{"compound": "CuAl", "space_group": "Pm-3m", "system": "on the lattice of NiAl", "method": "RPBE", "theoretical band gap [eV]": 0.00, "experiment": "unstrained CuAl (C2/m): band gap = 0 eV (metallic, no gap)"}
{"compound": "orthorhombic SrAg2Hg", "space_group": "Cmcm", "method": "DFT (PBE)", "theoretical band gap [eV]": 0.00}
{"compound": "tetragonal ruthenium oxide (RuO2)", "space_group": "P4_2/mnm", "method": "WC", "theoretical band gap [eV]": 0.00, "experiment": "band gap = 0 eV (a metal, no gap)"}
{"compound": "trigonal Al3NSb2", "space_group": "P3m1", "system": "biaxial ε∥ = -3.6%, (0001) plane", "method": "r2SCAN+rVV10", "theoretical band gap [eV]": 0.00}
{"compound": "orthorhombic CoWP", "space_group": "Pnma", "system": "strained +1.2% in shear between [010] and [001]", "method": "DFT (PBEsol)", "theoretical band gap [eV]": 0.00}
{"compound": "trigonal PbSi2C3", "space_group": "P3m1", "method": "DFT-LDA", "theoretical band gap [eV]": 0.42}
{"compound": "GaSe", "system": "sheet", "method": "HSE06@PBE", "theoretical band gap [eV]": 2.59}
{"compound": "orthorhombic TiGeO4", "space_group": "Cmmm", "system": "biaxial ε∥ = -2%, (100) plane", "method": "GW (G0W0@PBEsol)", "theoretical band gap [eV]": 3.00}
{"compound": "orthorhombic ZrHfSi2", "space_group": "Pmmn", "system": "keeping the ZrTiSi2 lattice", "method": "DFT (PBEsol)", "theoretical band gap [eV]": 0.00}
{"compound": "cubic BaCrO3", "space_group": "Pm-3m", "system": "keeping the BaMoO3 lattice", "method": "DFT (PBEsol)", "theoretical band gap [eV]": 0.00}
{"compound": "Rb4ZrSe4", "space_group": "P-43m", "method": "DFT (PBEsol)", "theoretical band gap [eV]": 2.63}
{"compound": "double perovskite Ba2ZnMoO6", "system": "under 4 GPa pressure", "method": "r2SCAN meta-GGA", "theoretical band gap [eV]": 2.56}
{"compound": "tetragonal K2CdHgCl6", "space_group": "P4/mmm", "system": "under 3 GPa pressure", "method": "HSE06 hybrid DFT", "theoretical band gap [eV]": 1.16}
{"compound": "corundum-type indium sesquioxide", "space_group": "R-3c", "system": "biaxial ε∥ = +2%, (0001) plane", "method": "DFT (PBE)", "theoretical band gap [eV]": 0.99, "experiment": "unstrained In2O3 (corundum (α), R-3c): optical gap = 3.7 eV"}
{"compound": "CdI2-type magnesium bromide", "system": "(0001) plane strained biaxially by +1%, remaining dimensions unchanged", "method": "DFT (PBEsol)", "theoretical band gap [eV]": 4.12, "experiment": "unstrained MgBr2 (P-3m1): band gap = 8.2 eV"}
{"compound": "orthorhombic HfZr3O8", "space_group": "Immm", "method": "HSE06 hybrid DFT", "theoretical band gap [eV]": 5.22}